Calculated properties

YSc3Al2N6 (No. 5), biaxial ε_∥ = +2%, (001) plane; DFT-PBEsol; calculated lowest direct bandgap: 1.328 eV
MgSr2TeO6 (No. 225), using the MgBa2TeO6 cell parameters; RPBE (remark: doubtful); directionally averaged hole effective mass (harmonic mean): 1.228 m_e
monoclinic tungstia (No. 14), uniaxially strained by +2% along [100]; DFT-PBE; energy relative to the unstrained structure: 1.682 meV atom⁻¹; longitudinal stress in uniaxial tension (+) or compression (−): 1.839 GPa
Ta2ZnPb (No. 47); DFT-PBE; density: 13.80 g cm⁻³; mean nearest-neighbor separation: 2.835 angstrom; lattice parameter a: 2.969 angstrom; cell length b: 4.335 angstrom; lattice constant c: 5.933 angstrom; ⟨d⟩ from the Pb site to its 12 NNs: 3.044 angstrom
TiRu2IrO8 (No. 47); DFT-PBE; density: 7.320 g cm⁻³; mean nearest-neighbor separation: 1.974 angstrom; lattice parameter a: 3.103 angstrom; cell length b: 6.455 angstrom; lattice constant c: 6.458 angstrom; ⟨d⟩ from the Ti site to its 6 NNs: 1.983 angstrom
RbPbCl3 (Pm-3m), at 2 GPa; DFT (LDA); lowest optical-branch frequency at the BZ center (negative for an imaginary mode): -50.82 cm^-1
CoRhAl2 (No. 44); DFT-PBE; E_form: -0.8 eV per atom
Tl3ClBr2 (No. 187), biaxial ε_∥ = +1.2%, (0001) plane; DFT-PBE; ε_⊥ (normal to the (0001) plane): -1.051 %
Pb2HfTiO6 (No. 225), uniaxially strained by -2.4% along [110]; DFT (r2SCAN); mean atomic volume: 13 Å3/atom
ZrGe2S2O4 (No. 1); DFT (r2SCAN) (remark: doubtful); effective mass of electrons: 1.70 m_e
Cd2SSe (No. 156); PBE0; calculated electronic band gap: 2.1 eV
Ga3N2Sb (No. 186); DFT-PBEsol; density: 6.200 g cm⁻³; mean nearest-neighbor separation: 2.077 angstrom; lattice parameter a: 3.156 angstrom; lattice constant c: 22.29 angstrom; ⟨d⟩ from the Sb site to its 4 NNs: 3.047 angstrom
wurtzite cadmium(II) selenide (No. 186); r²SCAN+D3(BJ); mean atomic volume: 28 Å3/atom [expt.: volume 28.05 Å³/atom (diffraction)]
NbPtNi (Imm2); DFT-PBE; mean atomic volume: 15 Å3/atom
LaScGe (No. 139); PET-OMAD-S (machine-learned potential); mean atomic volume: 25 Å3/atom
RuNi2Cu (P-6m2); PET-OMat-S (machine-learned potential) (remark: without LO-TO splitting); highest Γ-point phonon frequency: 277 cm^-1
GeSi2C2Sn (Cm), -2% uniaxial strain along [001]; SCAN; DOS near E_F (about ±0.2 eV): 0.064 states/eV per atom
Li2BiSbO6 (No. 83), at a pressure of 3 GPa; PET-MAD-S 1.6 (machine-learned potential); mean atomic volume: 12 Å3/atom
GeSi3O8 (No. 81), uniaxially strained by +3% along [100], zero transverse strain; rigid-ion Morse (force field) (remark: doubtful); energy relative to the unstrained structure: 9.982 meV atom⁻¹; longitudinal stress in uniaxial tension (+) or compression (−): 5.841 GPa
BiPTa2O4S4 (No. 8); DFT-PBEsol; directionally averaged hole effective mass (harmonic mean): 1.571 m_e
TaNb3As2Bi2 (No. 25); DFT (r2SCAN); lowest optical-branch frequency at the BZ center (negative for an imaginary mode): 46.53 cm^-1
rubidium magnesium trifluoride (No. 221); DFT-PBEsol; mean atomic volume: 13 Å3/atom
cubic indium digermanate; DFT-PBEsol (remark: without LO-TO splitting); highest Γ-point phonon frequency: 782 cm^-1
tantalum(III) nitride (No. 194); DFT-PBEsol; density: 15.51 g cm⁻³; mean nearest-neighbor separation: 2.196 angstrom; lattice parameter a: 2.943 angstrom; lattice constant c: 5.567 angstrom; ⟨d⟩ from the Ta site to its 6 NNs: 2.196 angstrom [expt.: a = 3.048, c = 4.918 Å (diffraction); TaN (phase not stated): density 14.4 g/cm³]